First-principles data

| formula | space group | experiment | functional | remark | result |
|---|---|---|---|---|---|
| LaIrB | Cmce | - | r2SCAN meta-GGA | - | worst-axis resistivity scaling figure of merit ρ0 × λ 28.0 ×10⁻¹⁶ Ω m² |
| orthorhombic CrCm₂SbO₇ | No. 74 | - | r2SCAN+U | - | energy above the convex hull 2 meV per atom; calculated density 9.24 g/cm³; net magnetisation 3 μB per formula unit; energy of formation including the spin-orbit interaction -2.781 eV per atom |
| hexagonal Zr₅Sb₃P | No. 193 | - | r2SCAN meta-GGA | metallic, and in good metals electrons carry most of the heat | bulk/shear modulus ratio 1.97; compressional wave velocity 5.15 km s⁻¹; vt 2.83 km s⁻¹; average sound velocity 3.16 km s⁻¹; TD 341 K; glass limit of κ_lat 0.79 W/(m·K) |
| monoclinic CsK₃U₂Te₆ | No. 12 | - | r2SCAN+rVV10 | - | band center ε_5f − EF of occupied U states -0.79 eV; number of electrons in occupied 5s states per Te atom 1.7; band center ε_5s − EF of occupied Te states -10.42 eV; number of electrons in occupied 5p states per Te atom 4.7; band center ε_5p − EF of occupied Te states -1.92 eV |
| tetragonal Y₂ZrIn | No. 123 | - | r2SCAN meta-GGA | - | number of electrons in occupied 4d states per Y atom 2.1; band center ε_4d − EF of occupied Y states -1.42 eV; number of electrons in occupied 4d states per Zr atom 3.0; band center ε_4d − EF of occupied Zr states -1.26 eV; number of electrons in occupied 5s states per In atom 1.1; band center ε_5s − EF of occupied In states -5.85 eV |
| orthorhombic La₂Zn₃In₅ | No. 72 | - | r2SCAN meta-GGA | - | number of electrons in occupied 5d states per La atom 2.3; band center ε_5d − EF of occupied La states -2.17 eV; number of electrons in occupied 4f states per La atom 0.2; band center ε_4f − EF of occupied La states -1.36 eV; number of electrons in occupied 3d states per Zn atom 9.9; band center ε_3d − EF of occupied Zn states -7.80 eV |
| rhombohedral C₁₂H₂₄B₂F₈GdNa₅O₂₁ | No. 155 | - | r2SCAN+rVV10 | - | ΔEf -1.43 eV per atom |
| tetragonal Cs₂NbI₂Cl₄ | No. 139 | - | HSE06 hybrid DFT | - | calculated Eg (direct) 1.37 eV |
| La3Pd2PtSn3 | P-62m | - | r2SCAN meta-GGA | - | ⟨q_Bader⟩(La) 1.46 e; ⟨q_Bader⟩(Pd) -1.20 e; ⟨q_Bader⟩(Pt) -1.42 e; ⟨q_Bader⟩(Sn) -0.18 e |
| rhombohedral Cu₄GeP₁₀ | No. 160 | - | r2SCAN shifted to the HSE06 gap | - | calculated blueshift of the absorption onset from the bandgap 1.07 eV; direct optical absorption onset E_onset at 10 μm⁻¹ 2.14 eV; α_dir(589 nm) 7.7 per μm; photovoltaic efficiency limit of a 0.5 μm film from direct optical transitions 7.8 % |
| trigonal YCrPaO₆ | No. 149 | - | r2SCAN meta-GGA | - | hole effective mass mh* in the (001) plane 6.7 m0; hole mass parallel to the c-axis 24 m0 |
| PdAgZn5 | Imma | - | r2SCAN meta-GGA | - | Pd-4d N(EF) per eV per Pd atom 0.14; Ag-4d N(EF) per eV per Ag atom 0.036; Zn-3d N(EF) per eV per Zn atom 0.005 |
| tetragonal BaAu₄Al₈Ge | No. 99 | - | r2SCAN meta-GGA | - | absorptive part ε2 of the interband dielectric function averaged from 800 to 2500 nm 38 |
| CrSi2-type VGe₂ | - | - | r2SCAN meta-GGA | - | worst-axis resistivity scaling figure of merit ρ0 × λ 27.3 ×10⁻¹⁶ Ω m²; spin polarization of the current -46 % |
| Tl2Te | C2/c | volume 32.68 Å³/atom (293 K, diffraction) | r2SCAN+rVV10 | - | volume per atom 33.1 Å^3/atom |
| orthorhombic Ti₁₃Sn₃ | No. 38 | - | r2SCAN meta-GGA | - | ΔEf -0.23 eV per atom |